* NiAg2Mn2O6 (R3, No. 146), pressure: 6 GPa: r2SCAN meta-GGA me* 1.22 m_0
* C4H6N2S2Ge (Pmmn, No. 59): HSE06+D3 average volume per atom 13.9 Å³/atom
* CdBi2S4 (R-3m, No. 166): PET-MAD-S 1.6+D3(BJ) (machine-learned potential) average volume per atom 24.1 Å³/atom
* W3GaC2 (P63/mmc), at 4 GPa: r2SCAN meta-GGA change in cell volume -1.466 %
* Ba2ScTaO6 (P4/mmm, No. 123): TPSS (remark: doubtful: it includes the strain energy of another functional's geometry) formation energy -3.22 eV atom⁻¹
* RuNiGeSi (P21, No. 4): GGA-PBEsol (remark: doubtful: the average over energy may be far from the value at the Fermi level itself, and can even change the other way) D(E) averaged from about 0.2 eV below to about 0.2 eV above EF 0.217 states/eV per atom
* Xe (xenon) (Im-3m, No. 229): rVV10 median energy of optical transitions 9.473 eV
* Ba2UCuO6 (I4/mmm): CAM-B3LYP net magnetic moment μ 0.10 μ_B/atom
* V3CP (Cmcm, No. 63), biaxially strained by +0.5% in the (001) plane: EV93 calculated E_gap 0.00 eV
* Co3Zn2Ge (P-3m1, No. 164): r2SCAN meta-GGA average volume per atom 11.4 Å³/atom
* Pb2SeS (P-4m2): HSEsol calculated E_gap 0.74 eV; vs experiment: PbS0.5Se0.5 (alloy, Fm-3m): band gap = 0.33 eV (300 K)
* Ta3NbW2Ag2 (Pmm2, No. 25): HSE06 hybrid DFT calculated E_gap 0.00 eV
* GeS2 (P42/nmc): r2SCAN meta-GGA me* 0.26 m_0
* Zr2Ta2C3 (C2/m, No. 12), pressure: 3 GPa: OFR2 D(E) averaged from about 0.2 eV below to about 0.2 eV above EF 0.291 states/eV per atom
* Mg5PdIn2 (I4/mmm, No. 139): CHGNet 0.3.0 (machine-learned potential) average volume per atom 20.5 Å³/atom
* AuPd2CuSn2 (P3m1, No. 156), uniaxial [1-100] strain of +1%: GAM average volume per atom 17.8 Å³/atom
* Fe3Al2Ge (P-3m1), on the lattice of Fe3Al2Si: r2SCAN meta-GGA D(E) averaged from about 0.2 eV below to about 0.2 eV above EF 0.766 states/eV per atom
* BaSr2Ca3 (P4/mmm), +2% biaxial strain in the (100) plane, other dimensions held: HSE06 hybrid DFT D(E) averaged from about 0.2 eV below to about 0.2 eV above EF 1.219 states/eV per atom, strain energy Es 3.153 meV per atom, ⟨σ∥⟩ (tension positive) 0.434 GPa
* KNp2Te6 (Immm, No. 71), biaxially strained by +3% in the (001) plane: WC D(E) averaged from about 0.2 eV below to about 0.2 eV above EF 2.055 states/eV per atom, spin polarization near the Fermi level 91.31 %
* K2Ag2TiSe4 (C222, No. 21): HSE06 hybrid DFT optical absorption threshold at 10 per micron 3.074 eV, reflectivity at 589 nm 17.61 %, optical constant n at 589 nm 2.446, extinction coefficient κ (λ = 589 nm) 0.000, optical constant n at 193 nm 1.946, extinction coefficient κ (λ = 193 nm) 1.114
* LaI3 (lanthanum triiodide), sheet: EV93 orientationally averaged effective hole mass (harmonic average) 0.497 m_0
* Ni3CuAl3 (R3m, No. 160): EAM (force field) (remark: doubtful: it relaxed to a cell whose proportions differ from the given one's by over 8%) C44 30.19 GPa, Poisson's ratio (Hill) 0.307, polycrystalline P-wave velocity 4.381 km s⁻¹, speed of sound (shear waves, polycrystal) 2.314 km s⁻¹, θD^el 323.9 K
* ZrIr2SiGe (I4mm, No. 107): r2SCAN meta-GGA D(E) averaged from about 0.4 eV below to about 0.4 eV above EF 0.340 states/eV per atom
* Li2InNiF8 (Cmmm, No. 65): GGA-PBEsol calculated E_gap 0.46 eV
* BaPtIrGa2 (I-4m2, No. 119): MACE-MPA-0 (machine-learned potential) lowest zone-centre optic mode frequency (negative when imaginary) 71.78 cm^-1
* Mn3CoSn4 (P4/mmm, No. 123): AM05 D(E) averaged from about 0.2 eV below to about 0.2 eV above EF 0.675 states/eV per atom, spin polarization near the Fermi level -21.45 %, largest atomic spin magnetic moment 3.190 μ_B
* Ga2STe2 (C2/m), +2.4% shear strain between [001] and [010]: r²SCAN+D3(BJ) avg. NN distance rNN 2.388 Å, smallest first-neighbour distance of tellurium 2.661 Å, maximum first-shell bond length around tellurium 2.694 Å
* Mn3Fe2Ni2 (Imm2, No. 44), pressure: 15 GPa: HISS D(E) averaged from about 0.2 eV below to about 0.2 eV above EF 0.254 states/eV per atom, spin polarization near the Fermi level -13.15 %, largest atomic spin magnetic moment 3.664 μ_B
* SnCl2F (I4/mmm, No. 139): GLLB-SC me* 0.34 m_0
* Ti3S4Te2 (P-3m1): r²SCAN+rVV10 average volume per atom 22.0 Å³/atom
* Sc4C (Cmce), on the lattice of Sc4O: r2SCAN meta-GGA D(E) averaged from about 0.2 eV below to about 0.2 eV above EF 1.483 states/eV per atom
* LuNi2TaO6 (R3, No. 146): HSE06 hybrid DFT D_calc 8.359 g/cm3, avg. NN distance rNN 2.006 Å, a-axis lattice constant 5.233 Å, c 14.31 Å, average distance from the Lu site to its 6 nearest neighbors 2.227 Å